DFT results

formula  space group  system  experimental value  theory  calculated band gap [eV]
monoclinic C1 N4 Si1 Sr2  No. 12  -2.4% equibiaxial strain in (001), other strain components zero  -  HSE06@PBE  2.7
S  Pnnm  +1.5% biaxial strain in the (001) plane  unstrained S (Fddd): band gap 2.6 eV (300 K)  r2SCANh  3.1
monoclinic C8H4N2  No. 14  external pressure of 1.5 GPa  -  SCAN0  4.9
tetragonal Hf1 Mg4 Sc6 Zr1  No. 139  -1% isotropic strain within the (001) plane  -  HISS  0.0
monoclinic Cr1 La1 O4  No. 15  at the lattice parameters of LaMoO4  -  vdW-DF2  0.0
monoclinic Hf1 N3 V2  No. 11  at the lattice parameters of HfTi2N3  -  HSE  0.0
rhombohedral P3 Se4  No. 166  -  -  HSE  0.0
rhombohedral Al6 Mo1 O12  No. 148  -  -  PBEsol0  4.7
tetragonal Mn3 Pt1  No. 115  -  Mn3 Pt1 (cubic L1_2, Pm-3m): band gap 0 eV (metallic, no gap)  MS-B86bl  0.0
orthorhombic Co1 Ru5 W2  No. 38  -  -  GGA-PBEsol  0.0
monoclinic Cd1 I3 Li1  No. 12  -  -  HSE06+D3(BJ)  3.6
Ba2Li6In  P-3m1  -1.5% uniaxial strain along [0001]  -  HSE  0.0
tetragonal As1 In4 N2 Sb1  No. 115  uniaxial strain ∥ [100]: +1%  -  r²SCAN  0.0
rhombohedral Co1 Ni2 Pd3  No. 155  -  -  GGA-PBEsol  0.0
orthorhombic S6 Te2 W3 Zr1  No. 44  uniaxial strain ∥ [001]: +2%  -  mBEEF  0.0
orthorhombic Nb1 Rh2 Zr2  No. 71  at the lattice parameters of Zr2NbCo2  -  HSE  0.0